We ran rigid-ion Morse (force field) on CaFe2O4 (Cmcm) (-1% uniaxial strain along [001]) and found that its mean atomic volume is 10.3 Å³/atom. Experiment gives LiF (Fm-3m) a band gap of 13.6 eV (direct). When LiF (Fm-3m) is calculated with PBEsol, the computed energy band gap is 8.98 eV. We ran HSE06 on Al3NP2 (#156) and found that its computed lowest direct band-gap energy E_dir is 0.868 eV. When CdMgBr2I2 (Pmm2) is calculated with HSE06@PBE, the computed energy band gap is 3.19 eV. In experiments on In2CdS4 (Fd-3m), the smallest direct gap is 2.62 eV (300 K, absorption). We ran HSE06@PBE on cubic In2CdS4 and found that its computed lowest direct band-gap energy E_dir is 2.519 eV. We ran PBE on C16 Zr2Ni (+0.8% biaxial strain in the (001) plane) and found that its electronic DOS in a window of about ±0.2 eV centered on the Fermi energy is 1.117 states/eV per atom, its total energy per atom referenced to zero strain is 1.444 meV atom⁻¹ and its average in-plane normal stress (+ tensile, − compressive) is 1.489 GPa. We ran SevenNet-0 (machine-learned potential) on ordered Mg0.5Zn0.5O (#156) (P3m1 order with 12% unlike pairs) and found that its mean atomic volume is 12.3 Å³/atom. We ran PW91 on BaSrHfNbO6 (#216) (remark: doubtful: it includes the strain energy of another functional's geometry) and found that its heat of formation is -3.31 eV atom⁻¹. As measured, unstrained Ag3PS4 (Pmn21) has a band gap of 2.43 eV (powder, diffuse reflectance). We ran HSE06@PBE on Ag3PS4 (#31) (+3.6% biaxial strain in the (001) plane) and found that its computed energy band gap is 2.05 eV. When the cadmium mercury zinc telluride CdHgZnTe3 (#156) is calculated with Stillinger-Weber (force field), the isotropic shear modulus μ (Hill approximation) is 17.92 GPa, the Young's modulus E in the Hill approximation is 47.63 GPa, the elastic stiffness constant C11 is 76.83 GPa, the elastic stiffness constant C12 is 35.69 GPa, the elastic stiffness constant C13 is 30.87 GPa and the elastic stiffness constant C33 is 70.67 GPa. When MnFePd3Ni3 intermetallic (#115) (+1% uniaxial strain along [110]) is calculated with PBEsol, the electronic DOS in a window of about ±0.2 eV centered on the Fermi energy is 0.687 states/eV per atom, the spin polarization P close to the Fermi level is -53.73 % and the largest on-site spin moment is 3.544 μ_B. When Mn3Fe3GaBi intermetallic (#187) (-3% uniaxial strain along [0001]) is calculated with PBE, the average lateral strain is 0.956 %.